Task: estimate the GFN1-xTB (tight binding) result for B4P2AsSb (space group Amm2) (at 5 GPa).
Answer: mean atomic volume 12.9 Å^3/atom

Task: estimate the N12 result for anti-CdI2-type dititanium oxide.
Answer: mean atomic volume 11.9 Å^3/atom

Task: estimate the HSE06 result for Cd5S3Se2 (space group I-4m2, tetragonal) (-2% uniaxial deformation along [001]).
Answer: mean atomic volume 26.7 Å^3/atom

Task: estimate the HSE06 result for PdSr (space group Cmcm, orthorhombic).
Answer: mean atomic volume 27.6 Å^3/atom

Q: What does r2SCAN give for CaAl2C2 (space group P-3m1)?
A: The mean atomic volume is 13.0 Å^3/atom.

Task: estimate the SevenNet-0 (machine-learned potential) result for PbKCsF6 (space group P3m1, trigonal).
Answer: mean atomic volume 19.9 Å^3/atom

Task: estimate the PBEsol result for Al5P4Sb (space group I-4, tetragonal).
Answer: mean atomic volume 21.9 Å^3/atom

Task: estimate the HSEsol result for CuPSe (space group Pmn21).
Answer: mean atomic volume 17.2 Å^3/atom

Task: estimate the rMS-RPBEl result for C15 Ir2Lu.
Answer: mean atomic volume 17.2 Å^3/atom
Measurements on it find a volume of 17.30 Å³/atom (diffraction).

Task: estimate the r2SCAN result for InCuY2 (space group Fm-3m, cubic).
Answer: mean atomic volume 24.1 Å^3/atom

Task: estimate the MACE-MPA-0 (machine-learned potential) result for Al3PtLu2 (space group R-3m, rhombohedral).
Answer: mean atomic volume 18.7 Å^3/atom

Q: What does vdW-DF give for Na2MgSnBr6 (space group R3)?
A: The mean atomic volume is 32.2 Å^3/atom.

Q: What does vdW-DF3-opt1 give for NaK3C4N4 (space group Fmm2, orthorhombic)?
A: The mean atomic volume is 19.8 Å^3/atom.

Q: What does PET-OMAD-S (machine-learned potential) give for ScAgI4 (space group I-4, tetragonal) (3 GPa)?
A: The mean atomic volume is 32.9 Å^3/atom.

Task: estimate the PET-OMat-S (machine-learned potential) result for PbSn2Cu3 (space group R32, rhombohedral).
Answer: mean atomic volume 20.2 Å^3/atom

Q: What does PBEsol give for WSi2C3 (space group Imm2) (-0.75% uniaxial strain along [001])?
A: The mean atomic volume is 11.1 Å^3/atom.